Simulation summary

ordered Si$_{0.5}$Ge$_{2.5}$N$_{4}$ (#6), +3% equibiaxial strain in (001) | r²SCAN | mean in-plane stress, positive in tension: 10.77 GPa
fluorite HfO$_{2}$ | PBE0@PBE | calculated band gap: 6.24 eV; vs experiment: HfO2 (monoclinic, P21/c): band gap = 5.8 eV
Hf$_{4}$CN$_{3}$ (#12), -1.5% equibiaxial strain in (001) | CHGNet 0.3.0 (machine-learned potential) | energy relative to the unstrained cell: 5.448 meV/atom | mean in-plane stress, positive in tension: -4.807 GPa
SnCO4 (Cc) | SevenNet-l3i5 (machine-learned potential) | volume: 12.8 Å³ per atom
Na$_{3}$AgS$_{2}$ (#72), (001) in-plane biaxial strain of +1%, no out-of-plane cell relaxation | PBEsol | calculated smallest direct gap: 2.462 eV
CsCl-type CuSc | PET-OMAD-S (machine-learned potential) | longitudinal speed of sound in a polycrystal: 5.152 km/s | transverse speed of sound in a polycrystal: 2.734 km/s | elastic Debye temperature: 357.0 K
Zn$_{3}$SSe$_{2}$ (#119) | optB88-vdW (remark: without LO-TO splitting) | highest zone-center phonon: 294 cm⁻¹
cubic K$_{2}$TeCl$_{6}$ | PBEsol | volume: 28.4 Å³ per atom; vs experiment: volume = 28.96 Å³/atom (diffraction)